Compound; Space group; experimental value; Functional; Remark; Result
C5H5Cl3Ti; #11; a = 6.589, b = 10.395, c = 6.69 Å (296 K, X-ray diffraction, on the paper's own axes); r²SCAN+D3(BJ); -; "lattice constant a 6.515 Å; lattice constant b 10.38 Å; lattice constant c 6.544 Å; density 1.849 g/cm³; mean distance to the nearest neighbour 1.409 Å; β of the conventional cell 117.1 °"
Ca2RuIrO6; C2/m; -; mBEEF; -; net moment 0.19 μB/atom
Al2Se3S2; #8; -; mBEEF; doubtful: it includes the strain energy of another functional's geometry; energy of formation -0.59 eV/atom
VTiMo2O8; #65; -; PBEsol; "not the ground state; doubtful"; energy of formation -2.37 eV/atom